ScYLa2O6 (P1, triclinic) / HSE06 hybrid DFT / V/N 15.6 Å³/atom
W2NbTaBC (P1, triclinic) / r2SCAN+D3(BJ)-ATM / V/N 13.3 Å³/atom
RbNaS (P4/nmm), -1% uniaxial strain along [001] / PET-MAD-S 1.6 (machine-learned potential) / V/N 27.5 Å³/atom [experimental value: unstrained RbNaS (P4/nmm): volume = 27.78 Å³/atom (diffraction)]
Sn2In (Fmmm, orthorhombic) / DFT (PBEsol) / V/N 26.1 Å³/atom
Hf5TiSn2 (I4/mmm) / PET-OMat-S (machine-learned potential) / V/N 21.2 Å³/atom
TiMo (I4/mmm) / r2SCAN meta-GGA / V/N 15.9 Å³/atom
Rb2LaBiTeS3 (Pm) / DFT (PBEsol) / V/N 31.4 Å³/atom
Zn5Zr (P2/m, monoclinic) / r2SCAN meta-GGA / V/N 15.6 Å³/atom
Al2Zr2Sc4ON (I4/mmm, tetragonal) / DFT (PBEsol) / V/N 16.6 Å³/atom
aluminum monosulfide (R-3m, rhombohedral) / r2SCAN+rVV10 / V/N 21.8 Å³/atom
Mg2Cd2ZnTe5 (R3m) / DFT (PBEsol) / V/N 32.6 Å³/atom
Zr2LaKO6 (Imm2, orthorhombic) / r2SCAN meta-GGA / V/N 14.0 Å³/atom
La2Pt (I4/mcm) / DFT (PBEsol) / V/N 27.9 Å³/atom
BiSb3Se4Te2 (Pm, monoclinic) / PET-OMat-S+D3(BJ) (machine-learned potential) / V/N 28.7 Å³/atom
GaRh2CaSi (I4mm, tetragonal) / LAK / V/N 18.0 Å³/atom
Cd3MgBa2Ge4 (C222, orthorhombic), +1% biaxial strain in the (001) plane / PET-OMAD-S (machine-learned potential) / V/N 24.5 Å³/atom
SnMgNa2Br6 (R3, rhombohedral) / r2SCAN meta-GGA / V/N 29.8 Å³/atom
WNbS2Se2 (R3m) / r2SCAN+rVV10 / V/N 20.0 Å³/atom
CuNi2Zr (I4/mmm, tetragonal) / DFT-LDA / V/N 12.7 Å³/atom
AlGa2P2As (Imm2, orthorhombic) / DFT (PBEsol) / V/N 21.0 Å³/atom
NbVGe4 (C2/m, monoclinic) / PET-OMAD-S (machine-learned potential) / V/N 15.2 Å³/atom
delafossite copper indium oxide / SevenNet-0 (machine-learned potential) / V/N 14.2 Å³/atom [experimental value: volume = 13.60 Å³/atom (diffraction)]
silver gallium selenide (P3m1, trigonal) / r2SCAN meta-GGA / V/N 25.4 Å³/atom [experimental value: AgGaSe2 (I-42d): volume = 24.26 Å³/atom (diffraction)]
W3Hf2Ta (P4/mmm, tetragonal) / PET-OMat-S (machine-learned potential) / V/N 18.1 Å³/atom